crystal, symmetry, case, method, remark, result, experimental value
MgCdTe2, P3m1, "(11-20) surface, 9.3 Å film", DFT (LDA), doubtful: it includes the strain energy of another functional's geometry, specific surface energy 0.38 J/m2, -
Zr2CSe, #166, -, PET-MAD-S 1.6 (machine-learned potential), -, mean atomic volume 16.6 Å³/atom, -
NbWS2Se2, P-6m2, -, GFN1-xTB (tight binding), -, electronic density of states near the Fermi level (within about 0.4 eV) 0.583 states/eV per atom, -
As2O3, P21/c, "sheet, 1 layer", DFT (LDA), -, electron affinity (EA) 2.30 eV, -
lanthanum hexaboride, #221, "Ba substituting for La, site fraction 1/8", DFT-PBEsol, -, electronic density of states near the Fermi level (within about 0.4 eV) 0.127 states/eV per atom, -
Li3Cl2I, #139, -, DFT (LDA), without LO-TO splitting, ω_max(Γ) 368 cm^-1, -
chromium silicon telluride, #148, -, DFT (LDA), -, largest local spin magnetic moment μ_spin 3.448 μ_B, "ordered moment 2.86 μB (layered rhombohedral, single crystal, for Cr, 2 K, dc magnetization)"
Na2Li2TeSe, R3m, "(11-20) surface, 7.1 Å film", DFT-PBEsol, -, electron affinity (EA) 2.42 eV, -
nickel monoaluminide, #59, "(001)-oriented surface, 5.1 Å thick film", PW91, doubtful: it includes the strain energy of another functional's geometry, specific surface energy 1.11 J/m2, -
CsBSe3, P21/c, "(001) surface, 6.1 Å film", HSE06@PBE, -, VBM depth below vacuum 5.11 eV, -
In3Sc3Y2N8, #25, -, DFT-PBE, -, isotropic shear modulus μ (Hill approximation) 104.1 GPa; E_VRH 259.4 GPa; isotropic Poisson ratio (VRH) 0.245; v_L (polycrystal) 7.065 km/s; isotropic aggregate V_S 4.104 km/s; Θ_D (elastic) 577.9 K, -
Al3Ga2InN6, #8, -, DFT-PBE, -, lattice constant a 16.87 Å; cell parameter along the b axis 3.222 Å; length of lattice vector c 5.221 Å; crystal density 4.906 g/cc; avg. NN distance r_NN 1.933 Å; lattice angle β of the conventional cell 90.06 °, -